compound	symmetry	system	method	remark	magnetic moment [μ_B/atom]	experiment
MnPb	#198	-	GGA-PBE	-	1.57	-
Mg3FeSi2O8	#26	+2% biaxial strain in the (001) plane	RPBE	-	0.29	-
MnFePt2	#47	-	GGA-PBEsol	not the ground state	1.86	-
Li3Os3PdO8	R-3m	-	LDA+U	-	0.21	-
LiNbO3-type MnTiO3	-	at 2.5 GPa	r²SCAN	-	1.00	-
Ba2VCrO5	#9	-	PBE+U	-	0.00	-
FeCoB	#8	+1.6% uniaxial strain along [010]	GGA-PBE	-	0.99	-
full-Heusler MnCo2Si	-	-	DFT-LDA	-	1.25	saturation moment per atom = 1.275 μB (L2_1 full Heusler)
MgFeCr4O8	#44	-0.75% uniaxial strain along [100]	GGA-PBEsol	-	0.29	-
Co2GeSi	#31	-	GGA-PBEsol	-	0.13	-
CrVO4	#31	-	GGA-PBEsol	-	0.50	-
Ni4N	Pm-3m	-	WC	-	0.29	-
Fe7CoPtNi5	#99	-	WC	-	1.65	-
Ni2CoAl	#156	at 2.5 GPa	GGA-PBEsol	-	0.50	-
Hf2VCN2	#107	-	DFT-LDA	not the ground state	0.00	-
Ti3VO6	#6	-1% uniaxial strain along [010]	GGA-PBEsol	-	0.01	-
VReS4	#164	-	DFT-LDA	-	0.00	-
Pb2SbVO6	#25	-	GGA-PBE	-	0.07	-
Rb4CoGe2O7	#2	-	r²SCAN	-	0.21	-
antiperovskite Mn3PdN	Pm-3m	spins ferromagnetic	GGA-PBEsol	-	1.78	-
KInCr2F10	#51	-	PBE+U	-	0.00	-
Mn2AuZn	#123	+2% uniaxial strain along [110]	GGA-PBEsol	-	0.00	-
BaMn2Sb2O7	#5	-	PBE+U	-	0.67	-
BiRuLa2O6	#146	-	SCAN	-	0.10	-
NiPS3	#12	+0.75% biaxial strain in the (001) plane	LDA+U	-	0.00	-
Co2InCrO5	#194	-	PBE+U	-	0.00	-
Co3Pd4Ni3	#8	-1.6% uniaxial strain along [100]	GGA-PBEsol	-	0.89	-
RbV2O5	Pmmn	-	GGA-PBE	doubtful: a reported test of magnetic order or of stability may not show what is said of it	0.12	-
Mg2Cr3FeO8	#12	-	r²SCAN	-	0.14	-
NaLiNi2F7	C2/m	-	r²SCAN	-	0.19	-
Fe	#227	-	GGA-PBE	-	2.38	Fe (phase not stated): saturation moment per atom = 2.22 μB (bulk crystalline)
Li4Cr3MnO8	#2	-	PBE+U	-	0.06	-